Simulation summary

FeGa3 in P42/mnm / GGA-PBEsol / a: 6.176 Å / lattice parameter c: 6.459 Å; vs observed: a = 6.265, c = 6.559 Å (295 K, X-ray powder diffraction)
cubic NdB6 in Pm-3m / r2SCAN0 / a: 4.117 Å; vs observed: a = 4.11 Å (CaB6 type (D21))
thio-LISICON Li4GeS4 / r2SCAN+D4 / a: 13.994 Å / lattice constant b: 7.707 Å / lattice parameter c: 6.137 Å; vs observed: a = 14.034, b = 7.755, c = 6.15 Å (diffraction, on the paper's own axes)
monoclinic YCl3 in C2/m / GGA-PBEsol / a: 6.878 Å / lattice constant b: 11.881 Å / lattice parameter c: 6.737 Å / angle β between lattice vectors a and c: 109.16 deg; vs observed: a = 6.92, b = 11.94, c = 6.44 Å (diffraction, on the paper's own axes)
defect chalcopyrite HgIn2Se4 / B3LYP / a: 6.104 Å / lattice parameter c: 11.922 Å; vs observed: a = 5.764, c = 11.8 Å
foordite (SnNb2O6) / GGA-PBE / a: 17.356 Å / lattice constant b: 4.922 Å / lattice parameter c: 5.671 Å / angle β between lattice vectors a and c: 92.12 deg; vs observed: SnNb2O6 (C2/c): a = 17.12 Å (film, 20 nm, X-ray diffraction, on the paper's own axes)
orthorhombic Cr3B4 in Immm / HSE06+D3 / a: 2.894 Å / lattice constant b: 3.086 Å / lattice parameter c: 12.809 Å; vs observed: a = 2.952, b = 2.986, c = 13.02 Å (diffraction, on the paper's own axes)
UO2 in Fm-3m / vdW-DF3-opt2 / a: 5.391 Å; vs observed: a = 5.469 Å (fcc, 298 K)
cyanospinel K2Cd(CN)4 / GGA-PBEsol / a: 12.814 Å; vs observed: a = 12.87 Å (H1_1 (spinel type), diffraction)
cubic Cs in Fm-3m / BEEF-vdW / a: 7.895 Å
tetragonal CsAuBr3 perovskite in I4/mmm / r2SCAN meta-GGA / a: 7.805 Å / lattice parameter c: 11.487 Å; vs observed: a = 7.787 Å (tetragonal distorted perovskite, single crystal, 298 K, single-crystal X-ray diffraction)
α-K2Hg3Sn2S8 / BEEF-vdW / a: 20.139 Å / lattice constant b: 10.216 Å / lattice parameter c: 8.821 Å; vs observed: a = 19.563, b = 9.853, c = 8.467 Å (293 K, diffraction, on the paper's own axes)
monoclinic Sr2YTaO6 in P21/c / GGA-PBE / a: 5.840 Å / lattice constant b: 5.928 Å / lattice parameter c: 10.132 Å / angle β between lattice vectors a and c: 124.99 deg
NiO in Fm-3m / LAK / a: 4.224 Å; vs observed: a = 4.177 Å (fcc)
cubic SiP2O7 in Pa-3 / revPBE / a: 7.784 Å; vs observed: a = 7.48 Å (K6_1 type)
CoS2 in Pa-3 / r2SCAN+D4 / a: 5.504 Å; vs observed: a = 5.535 Å